DFT results

Compound; Space group; Theory; Volume [Å³ per atom]; lab value
orthorhombic Pt₃Ga₂Al₃Si; Imm2, no. 44; GGA-PBEsol; 16.8; -
TaIrZn; Cmcm; GGA-PBEsol; 15.4; -
Tl2PbSb; P4/nmm; r²SCAN; 31.2; -
tetragonal RbAgF₃; I4/mcm, no. 140; r²SCAN; 16.5; volume = 16.94 Å³/atom (diffraction)
tetragonal SrAuSn₃; P4/nmm, no. 129; r²SCAN; 28.1; -
β-BaCu₄S₃; -; r2SCAN+rVV10; 17.9; volume = 18.24 Å³/atom (diffraction)
monoclinic sodium tin bromide (NaSnBr₃); Cc, no. 9; r2SCAN+rVV10; 32.5; -
orthorhombic Th₃C₂As; Fddd, no. 70; r²SCAN; 22.1; -
trigonal Ag₂ZnTeI₂; P3m1, no. 156; r²SCAN; 32.7; -
orthorhombic Ba₂PtBi₂; Imm2, no. 44; GGA-PBE; 35.6; -
orthorhombic TaNb₂SnH; Ama2, no. 40; r²SCAN; 15.4; -
KCu3S2; C2/m; r²SCAN; 17.8; volume = 18.23 Å³/atom (diffraction)